Calculated properties

compound & space group & case & theory & remark & calculated E$_g$ [eV] & expt. \\
\hline
Y3In5N8 & Cmm2 & - & PW91 & - & 1.2 & - \\
monoclinic WPtS$_2$Se$_2$ & P2/m & - & DFT (LDA) & - & 0.0 & - \\
tetragonal Cs$_2$ClBr & P4/mmm & (001) biaxial strain, ε$_∥$ = +3.6%, ε$_⊥$ = 0 & DFT-PBEsol & - & 4.4 & - \\
Ge2C3 & R-3m & - & DFT (LDA) & - & 0.0 & - \\
orthorhombic LiInOTe & Pmm2 & (001) biaxial strain, ε$_∥$ = +1.6%, ε$_⊥$ = 0 & PBEsol+D3 & - & 0.0 & - \\
Zn & Fmmm & - & DFT-r2SCAN & - & 0.0 & Zn (P63/mmc): band gap = 0 eV (a metal, no gap) \\
cuprite Cu$_2$O & - & +6.75% shear deformation between [001] and [110] & GW (G₀W₀@PBE) & - & 1.2 & unstrained Cu2O (Pn-3m): band gap = 2.2 eV (direct) \\
akimotoite (MgSiO3) & R-3 & +2% uniaxial strain along [0001] & HSE06@PBE & - & 7.8 & unstrained MgSiO3 (enstatite, Pbca): band gap = 8.8 eV (300 K, normal-incidence specular reflectance) \\
tetragonal Ga$_7$AlP$_8$ & P-4m2 & (001) biaxial strain, ε = -1.2% & HSE06@PBE & - & 2.1 & - \\
monoclinic KSc$_2$AgO$_4$ & C2/m & +1.5% uniaxial deformation along [100] & DFT (LDA) & - & 2.3 & - \\
rhombohedral InAlAs$_2$ & R3m & at 8 GPa & HSE06@PBE & - & 1.6 & - \\
cubic Al$_3$GaP$_4$ & P-43m & (111) biaxial strain, ε = -0.8% & HSE06@PBE & - & 2.3 & - \\
tetragonal Si$_2$GeSn & P-4m2 & (110) biaxial strain, ε = -0.5% & DFT-PBEsol & doubtful: the gap is so narrow that the bands may be crossed or inverted & 0.1 & - \\
La2ScAlO6 & C2/m & - & DFT (LDA) & - & 4.0 & - \\
ZrSn2PtSe8 & C2/m & - & PBE0 & - & 1.4 & - \\
monoclinic In$_4$P$_2$AsSb & Pm & +1.5% uniaxial deformation along [001] & DFT-HSE06 & doubtful: the step to a band edge, which was taken from another method's bands, may not hold here & 0.0 & - \\
rhombohedral BaTi$_2$SnO$_6$ & R32 & at 6 GPa & DFT-r2SCAN & - & 1.6 & - \\
orthorhombic Ir$_5$Co$_3$Al$_8$ & Amm2 & (100) biaxial strain, ε = +2% & DFT-PBE & - & 0.0 & - \\
3R-MoSe2 & R3m & - & GW (G₀W₀@PBE) & - & 1.0 & MoSe2 (R3m): optical gap = 1.54 eV (nanostructure, 1 layer, photoluminescence) \\
RhPd2Ni & Pmm2 & - & DFT (LDA) & - & 0.0 & - \\
cubic BaTiO3 & Pm-3m & +3% biaxial strain in the (001) plane, other dimensions held & DFT-PBE & - & 1.6 & unstrained BaTiO3 (Pm-3m): band gap = 3.41 eV (thermal gap from high-temperature equilibrium conductivity (above 600 C), conductivity minimum vs PO2) \\
monoclinic In$_5$Al$_2$N$_7$ & C2 & (001) biaxial strain, ε = -1.6% & rev-vdW-DF2 & - & 0.6 & - \\
orthorhombic Na$_3$SbAs$_2$Cl$_2$ & Fmm2 & at 6 GPa & WC & - & 0.0 & - \\
rhombohedral GaAl$_3$O$_6$ & R3 & - & LAK & - & 6.0 & GaAl3O6 (alloy, R-3c): band gap = 7.88 eV (film, XPS energy-loss onset) \\